Calculated properties

Calculations on BiAlCo2 (#4) (+1% strain applied along the [010] axis) with PET-MAD-S 1.6 (machine-learned potential) yield a volume of 14.8 Å³ per atom.

Calculations on TaAlBa2O6 (#123) with DFT-PBEsol yield a volume of 12.8 Å³ per atom.

Calculations on Ta4C5 (I4/m) (-2% biaxial strain in the (001) plane) with DFT-PBE yield a volume of 11.7 Å³ per atom.

With DFT-PBEsol, we obtain for Fe2CoNi (P2/m) (+1% uniaxial strain along [010]) a density of states within about 0.2 eV of the Fermi level of 0.974 states/eV per atom, a mean Fermi velocity of 2.682 10⁵ m/s, a spin polarisation near the Fermi level of -61.18 %, a largest spin moment on one atom of 2.516 μB, an energy relative to the unstrained cell of 0.356 meV/atom and a uniaxial stress, positive in tension of 1.301 GPa.

With DFT-PBEsol, we obtain for GeSn5N8 (#216) (-3% strain applied along the [001] axis) a volume of 12.5 Å³ per atom.

Calculations on h-BN (#194) (shear strain of +5.4% between the [1-100] and [11-20] directions) with HSE06@PBE yield a calculated smallest direct gap of 4.805 eV. When BN (hexagonal (h-BN), P63/mmc) is measured, the smallest direct gap is 6.45 eV (film, doped, 300 K, photocurrent excitation spectroscopy).

With HSE06@PBE, we obtain for Ge3Sn3N8 (#174) (ε_biax = +2.4% in the (0001) plane, all other strains zero) a calculated band gap of 1.29 eV.

Calculations on Bi2Sn2Ni3 (#8) (6 GPa) with DFT-PBEsol yield a density of states within about 0.2 eV of the Fermi level of 0.407 states/eV per atom.